DFT results

Sr<sub>2</sub>CuZnO<sub>4</sub> in No. 123 (+2% (001) biaxial strain) was studied in DFT (PBEsol), where its V/N equals 16.0 Å^3/atom.
Sr<sub>2</sub>ScSbO<sub>6</sub> in No. 225 was studied in r2SCAN+D3(BJ), where its V/N equals 13.0 Å^3/atom.
ZnCd<sub>3</sub>S<sub>2</sub>Te<sub>2</sub> in No. 42 was studied in r2SCAN meta-GGA, where its V/N equals 28.3 Å^3/atom.
Within SCAN+rVV10, CdAu2Al in P4/mmm is found to have a V/N of 16.8 Å^3/atom.
InAl<sub>3</sub>P<sub>2</sub>As<sub>2</sub> in No. 160 (under 6 GPa pressure) was studied in HSE06 hybrid DFT, where its V/N equals 21.4 Å^3/atom.
Within r2SCAN+rVV10, WOBr3 in C2/m (-2% uniaxial strain along [100]) is found to have a V/N of 24.3 Å^3/atom.
NbMo5PtCu in Pmm2 was studied in r2SCAN meta-GGA, where its V/N equals 15.3 Å^3/atom.
Within HISS, Al<sub>3</sub>SbTe<sub>2</sub> in No. 12 is found to have a V/N of 23.9 Å^3/atom.
Na<sub>2</sub>CuAs in No. 63 was studied in HSE06 hybrid DFT, where its V/N equals 21.2 Å^3/atom.
Within DFT (PBEsol), SrCdO2 (strontium cadmium oxide) in P3121, #152 is found to have a V/N of 17.6 Å^3/atom.
Within PET-OMat-S (machine-learned potential), Co<sub>2</sub>NiCdN in No. 123 is found to have a V/N of 11.5 Å^3/atom.
Within PET-OMat-S+D3(BJ) (machine-learned potential), YWN3 in R3c is found to have a V/N of 12.1 Å^3/atom.
Ti<sub>3</sub>MoCuNi in No. 139 was studied in PET-OMat-S (machine-learned potential), where its V/N equals 14.7 Å^3/atom.
SrCa<sub>2</sub>F<sub>6</sub> in No. 162 (-0.8% (0001) biaxial strain) was studied in DFT (PBEsol), where its V/N equals 16.6 Å^3/atom.
Within r2SCAN+D3(BJ), beta-SrHN is found to have a V/N of 13.6 Å^3/atom.
Sr<sub>2</sub>Si<sub>3</sub>Al in No. 187 was studied in MACE-MPA-0 (machine-learned potential), where its V/N equals 23.8 Å^3/atom.
Pb2SnSTeSe in No. 44 was studied in MACE-MPA-0 (machine-learned potential), where its V/N equals 30.5 Å^3/atom.
Hf<sub>2</sub>ZrS<sub>3</sub>Se<sub>3</sub> in No. 156 (under 2 GPa pressure) was studied in r2SCAN+D3(BJ), where its V/N equals 22.7 Å^3/atom.
YTaN2O in Pmc21 was studied in DFT (PBEsol), where its V/N equals 12.4 Å^3/atom.
Within DFT (PBEsol), BaSrAu<sub>4</sub>O<sub>4</sub> in No. 119 is found to have a V/N of 17.8 Å^3/atom.
Within r2SCAN meta-GGA, ZrSiC<sub>2</sub> in No. 186 (-1.5% (0001) biaxial strain) is found to have a V/N of 13.0 Å^3/atom.
Within AM05, Sr2LaNbO6 in Fm-3m is found to have a V/N of 15.9 Å^3/atom.
Within r2SCAN meta-GGA, YbCo<sub>2</sub> in No. 227 (+2% (001) biaxial strain) is found to have a V/N of 15.0 Å^3/atom. As measured, unstrained YbCo2 (Fd-3m) has a volume of 15.04 Å³/atom (diffraction).
Within DFT (PBEsol), CaZnGeH in No. 129 is found to have a V/N of 15.5 Å^3/atom.
Within MACE-MPA-0 (machine-learned potential), VRh3 in Pm-3m is found to have a V/N of 13.9 Å^3/atom. Experiment gives it a volume of 13.55 Å³/atom (diffraction).
Within HSE06 hybrid DFT, HfTa2WO10 in P4mm is found to have a V/N of 14.4 Å^3/atom.
Co<sub>4</sub>Al<sub>3</sub>Si in No. 229 was studied in HSE06 hybrid DFT (remark: doubtful), where its V/N equals 11.1 Å^3/atom.
LiRhGa<sub>2</sub> in No. 225 was studied in r2SCAN meta-GGA, where its V/N equals 13.5 Å^3/atom. In experiments on it, the volume is 13.55 Å³/atom (diffraction).
CdSiPBi in No. 24 was studied in HSE06 hybrid DFT, where its V/N equals 26.6 Å^3/atom.
HfGe<sub>2</sub> in No. 70 was studied in rev-vdW-DF2, where its V/N equals 18.2 Å^3/atom. Measurements on HfGe2 (Cmcm) find a volume of 18.03 Å³/atom (diffraction).
Within HSE06 hybrid DFT, Zr<sub>2</sub>MgIn in No. 47 is found to have a V/N of 21.8 Å^3/atom.
Within r2SCAN+rVV10, NiCu<sub>4</sub> in No. 87 (-2.4% (001) biaxial strain) is found to have a V/N of 10.9 Å^3/atom.